Compound	Space group	Case	Theory	Result	experiment
SiO₂	P3₂21	at 9 GPa	DFT-PBE	calculated direct gap E_g,dir 6.383 eV	SiO2 (P42/mnm) at ambient pressure: optical gap = 8.75 eV (single crystal, 290 K, optical absorption threshold)
Co₄BC	I422	non-spin-polarized	DFT (LDA)	density of electronic states g(E) within roughly 0.2 eV on either side of the Fermi level 1.571 states/eV per atom; ΔE vs. the FM-initialized calculation 15.06 meV per Co atom	-
Cd3GaN	Pm-3m	-	DFT (r2SCAN)	lowest ω_opt(Γ) (< 0 if imaginary) -42.51 cm-1	-
GeTe	-	sheet, -0.5% biaxial strain in its plane	SevenNet-0 (machine-learned potential)	lowest ω_opt(Γ) (< 0 if imaginary) 51.55 cm-1	-